Pb2Cu3B4O11 (P2/c): theory against experiment

Volume: calculated: r2SCAN+U 11.8 Å³/atom; r2SCAN 11.78 Å³/atom | measured: 11.62 Å³/atom (153 K, diffraction)